| Crystal | Symmetry | Theory | Remark | Result | experiment |
|---|---|---|---|---|---|
| LaIrSb | I41md | HISS | - | density of states within about 0.2 eV of the Fermi level 0.318 states/eV per atom | - |
| MgBeC4 | Cmmm | GGA-PBEsol | - | mean electron mass 0.39 electron masses | - |
| calcium thioaluminate (CaAl2S4) | I422 | GW (G₀W₀@HSE06) | - | calculated smallest direct gap 5.639 eV | CaAl2S4 (Fddd): band gap 4.83 eV (single crystal, 13 K, optical absorption) |
| Ag2SnCl6 | R-3 | DSH | - | calculated smallest direct gap 5.058 eV | - |
| RbAsCl3F | P1 | SevenNet-l3i5 (machine-learned potential) | doubtful: it relaxed to a cell whose proportions differ from the given one's by over 8% | shear modulus (Hill average) 3.05 GPa; Young's modulus (Hill average) 8.18 GPa; Poisson's ratio (Hill average) 0.340; longitudinal speed of sound in a polycrystal 2.240 km/s; transverse speed of sound in a polycrystal 1.102 km/s; elastic Debye temperature 116.7 K | - |
| Li2ThGeSe3S | Pm | HSE06 hybrid DFT | - | highest zone-centre vibration of the computed cell 277.7 cm⁻¹ | - |
| Cd3HgS2Se2 | R3m | GGA-PBEsol | - | lowest optical phonon at the zone centre (negative if imaginary) 23.74 cm⁻¹ | - |
| CaBi2S4 | C2/m | GGA-PBEsol | - | transverse speed of sound in a polycrystal 1.912 km/s; elastic Debye temperature 209.5 K | - |
| Al4B2N4AsP | Cm | vdW-DF-cx | - | calculated band gap 0.57 eV | - |
| HfMoN | P4/nmm | PET-MAD-S 1.6 (machine-learned potential) | - | volume 13.1 Å³ per atom | - |
| Li2SrI4 | C2/m | MS2 | - | calculated smallest direct gap 4.778 eV | - |
| NiSc2SiO6 | R-3 | GGA-PBEsol | - | elastic Debye temperature 629.4 K | - |